1. orthorhombic Ni2CuBiO6 (Pnnm, no. 58): r2SCAN+U+rVV10 heat of formation -1.0 eV per atom
2. rhombohedral BiSn2F (R-3m, no. 166): r2SCAN+rVV10 V/N 24 Å³/atom
3. monoclinic AgSbO4H2 (P21/c, no. 14): HSE theoretical direct band gap 2.43 eV, theoretical Eg^SOC 2.31 eV
4. CoCrF7 (C2/m): r2SCAN+U+rVV10 bulk elastic modulus 42 GPa
5. orthorhombic InCoV4CaSi (Pmma, no. 51): r²SCAN highest magnetic moment on any atom 0.97 Bohr magnetons, magnetization 0.00 T, magnitude of the spin polarization at the Fermi level 0.00 %, energy change from FM to the most stable non-FM ordering -27 meV per magnetic atom
6. triclinic TiLa3O6 (P-1, no. 2): the learned potential PET-MAD, at its own relaxed structure and not DFT's equilibrium volume predicted by a machine-learned interatomic potential 14.42 Å³/atom, MLFF-predicted E_form after MLFF relaxation -3.560 eV per atom, ΔE_MLIP vs. competing phases (all phases MLIP-relaxed) 43 meV per atom
7. orthorhombic Sr5GeAs2 (Pnma, no. 62): HSE theoretical direct band gap 0.63 eV, mass density 3.98 g/cc
8. tetragonal IrAlCaNaO6 (P4/n, no. 85): r2SCANh theoretical direct band gap 1.24 eV, mass density 6.00 g/cc, energy above the lowest-energy combination of other phases 34 meV per atom
9. trigonal AlYbLiF6 (P-31c, no. 163): derived from DFT (r2SCAN) energy gap Eg of the r²SCAN calculation used as input to G₀W₀ 0.24 eV
10. monoclinic CuCF6 (P21, no. 4): r2SCAN+rVV10 highest magnetic moment on any atom 0.74 Bohr magnetons, magnetization 0.00 T, energy change from FM to the most stable non-FM ordering -29 meV per magnetic atom
11. TcNiSi2 (P21/m): r²SCAN mass density 6.74 g/cc, energy above the lowest-energy combination of other phases 135 meV per atom, atomisation energy per atom 5.48 eV per atom, total DOS at the Fermi energy 0.43 per eV per atom
12. ZnPdGa2Te5 (P3m1): r2SCAN+rVV10 V/N 29 Å³/atom
13. cubic GaNiSc2 (Fm-3m, no. 225): r²SCAN V/N 17 Å³/atom
14. rhombohedral Cr2O3 (R32, no. 155): r2SCAN+U theoretical direct band gap 2.50 eV; vs experiment: Cr2O3 (corundum, R-3c): smallest direct gap 3.2 eV (film, 300 K, UV-Vis-IR absorption)
15. monoclinic AlHgSiSb3 (Pm, no. 6): r2SCAN+rVV10 mass density 6.18 g/cc, energy above the lowest-energy combination of other phases 48 meV per atom, atomisation energy per atom 2.98 eV per atom, total DOS at the Fermi energy 0.12 per eV per atom
16. tetragonal Au4TiLa2O2 (I4/mmm, no. 139): r2SCAN+rVV10 highest magnetic moment on any atom 0.58 Bohr magnetons, magnetization 0.00 T, magnitude of the spin polarization at the Fermi level 0.00 %, energy change from FM to the most stable non-FM ordering -10 meV per magnetic atom